DFT results

MoReS₂Se₂ (space group P6̄m2) | MACE-MPA-0 (machine-learned potential) (remark: doubtful: it includes the strain energy of another functional's geometry) | ΔEf -0.5 eV/atom
TiNbN₂ (space group P4/mmm), sheared by +1.5% between the [110] and [001] axes | rSCAN | density of states N(E) averaged over approximately EF ± 0.2 eV 0.454 states/eV per atom | Fermi-surface average of vF 7.795 10⁵ m/s
ordered Ge₀.₁₈₇₅Si₀.₈₁₂₅ (space group Cm), uniaxially strained by -1% along [100] | SevenNet-0 (machine-learned potential) | volume per atom 21 Å3/atom
NbRh₃ (space group Pm3̄m) | vdW-DF-cx | density of states N(E) averaged over approximately EF ± 0.2 eV 0.571 states/eV per atom | Fermi-surface average of vF 5.276 10⁵ m/s | G_Hill 163.6 GPa | Hill Young's modulus EH 411.2 GPa | stiffness matrix element C11 439.5 GPa | stiffness matrix element C12 202.6 GPa
CdMnSe₂ (space group Cm), ε_biax = +0.8% in the (010) plane | LDA | hole effective mass (harmonic mean over directions) 0.972 m_e | highest spin moment of any atom 4.546 μB
Ta2O5 (space group Pmm2), -1% uniaxial strain along [100] | PBE | hole effective mass (harmonic mean over directions) 1.919 m_e | strain energy 2.273 meV/atom | uniaxial stress (tension positive) -5.281 GPa
chalcopyrite MgSiN₂, uniaxially strained by -1% along [001] | PBE | electron band mass 0.43 m_e
PbGeC2 (space group P3m1) | PET-MAD-S 1.6 (machine-learned potential) | G_Hill 86.78 GPa | Hill Young's modulus EH 213.3 GPa | stiffness matrix element C11 251.6 GPa | stiffness matrix element C12 77.63 GPa | stiffness matrix element C13 54.47 GPa | stiffness matrix element C33 306.6 GPa
ordered Al₀.₅Ga₀.₅N (space group P3m1) | PBE | compression modulus 183 GPa
Sn₆S₃Se₂Te (space group P4/mmm), cell parameters taken from Pb₆S₃Se₂Te | PBE | average distance from each atom to its closest neighbor 3.018 Å | mean bond length between the Sn site and its 6 nearest neighbours 3.092 Å
CsHg₄As₃ (space group P4/mmm) | PBE | volume per atom 29 Å3/atom
ordered In₀.₅Ga₀.₅P (space group P3m1) | LDA | volume per atom 22 Å3/atom
cubic Laves phase CaAl₂, external pressure of 2 GPa | PBE | density of states N(E) averaged over approximately EF ± 0.2 eV 0.444 states/eV per atom
CuNi (space group P4/mmm) | PBEsol | volume per atom 11 Å3/atom
BaCaSn2O6 (space group P4/mmm) | PBE | volume per atom 14 Å3/atom
SrLaGaO₄ (space group I4mm), +2% strain along [110], no Poisson relaxation | LDA | electron band mass 0.68 m_e
InGaAsSb (space group Pmm2), ε_biax = -0.8% in the (100) plane | PBEsol | cell parameter a 4.310 Å | b-axis lattice constant 4.292 Å | lattice parameter c 6.076 Å | volumetric mass density 5.633 g/cm^3 | average distance from each atom to its closest neighbor 2.574 Å | shortest Sb–neighbor distance in the first coordination shell 2.622 Å
SrYMg4 (space group P63mc) | PET-OMat-S (machine-learned potential) | ΔEf -0.1 eV/atom
W3SeO12 (space group Pmmm) | PBE | volumetric mass density 6.351 g/cm^3 | average distance from each atom to its closest neighbor 1.867 Å | cell parameter a 3.801 Å | b-axis lattice constant 5.319 Å | lattice parameter c 10.64 Å | mean bond length between the Se site and its 6 nearest neighbours 1.826 Å
Cs2SiF6 (space group Fm-3m) | HSE06@PBE | theoretical band-gap energy 9.5 eV
Ta₄CBr (space group P4mm) | MACE-MPA-0 (machine-learned potential) | volume per atom 17 Å3/atom
θ-Al₂O₃ (space group C2/m), uniaxially strained by +1% along [001] | PBEsol | cell parameter a 11.74 Å | b-axis lattice constant 2.921 Å | lattice parameter c 5.693 Å | volumetric mass density 3.579 g/cm^3 | average distance from each atom to its closest neighbor 1.794 Å | shortest O–neighbor distance in the first coordination shell 1.763 Å [measured: Al2O3 (C2/m): a = 11.854, b = 2.904, c = 5.622 Å (neutron powder diffraction, on the paper's own axes); unstrained Al2O3 (θ, C2/m): density 3600 kg/m³ (approximate value)]
Cu₂ZnSnSe₄ (space group I4̄2m), uniaxially strained by +1.6% along [100] | r²SCAN | lattice parameter c 11.36 Å | volumetric mass density 5.610 g/cm^3 | average distance from each atom to its closest neighbor 2.441 Å | shortest Se–neighbor distance in the first coordination shell 2.410 Å | maximum first-shell Se–neighbour separation r_max 2.589 Å | avg. transverse strain εT -0.604 % [measured: unstrained Cu2ZnSnSe4 (stannite, I-42m): density 5.675 g/cm³ (300 K, X-ray); unstrained Cu2ZnSnSe4 (I-42m): a = 5.696, c = 11.385 Å]
wurtzite BN | PBE | ΔEf -1.2 eV/atom [measured: formation enthalpy -263.2 kJ/mol (powder, 298.15 K, fluorine bomb calorimetry)]